intermetallic NbTaAl (No. 74); vdW-DF-cx; average volume per atom: 17.4 Å3/atom
scandium indium silver selenide (Sc3In2AgSe8) (No. 160); DFT (PBEsol); average volume per atom: 25.0 Å3/atom
Rh3Sn (P63/mmc); DFT (r2SCAN); average volume per atom: 15.1 Å3/atom
intermetallic TiAu2 (No. 10); HISS; average volume per atom: 18.1 Å3/atom; vs experiment: TiAu2 (I4/mmm): volume = 16.74 Å³/atom (diffraction)
Al2PTaO8 (No. 65); DFT (PBEsol); average volume per atom: 9.2 Å3/atom
Na2ScInBr6 (R3); DFT (PBEsol); average volume per atom: 30.9 Å3/atom
francium gold sulfide (FrAuS) (No. 63); DFT (PBEsol); average volume per atom: 34.2 Å3/atom
Zn4S3O (No. 186); hybrid DFT (HSE06); average volume per atom: 17.7 Å3/atom
intermetallic Cu3Ag3Al2 (No. 189); DFT (r2SCAN); average volume per atom: 14.5 Å3/atom
intermetallic YZn2Ga2 (No. 139); r²SCAN+SOC; average volume per atom: 17.9 Å3/atom
TiTaCSe2 (No. 156); HSE06+D3(BJ); average volume per atom: 15.7 Å3/atom
In3BN3P (P3m1), +1% biaxial strain in the (11-20) plane; DFT (PBEsol); average volume per atom: 14.8 Å3/atom
zinc tin antimonide (ZnSnSb2) (No. 122), -1% axial strain in the [110] direction; SOGGA; average volume per atom: 30.6 Å3/atom
Zr2SSeTe2 (No. 156), (0001)-plane biaxial strain: -3%; DFT (LDA); average volume per atom: 24.0 Å3/atom
gold silicide (AuSi) (No. 71); HSEsol; average volume per atom: 17.5 Å3/atom
yttrium hafnium oxide (Y2HfO5) (No. 15); DFT (PBEsol); average volume per atom: 13.9 Å3/atom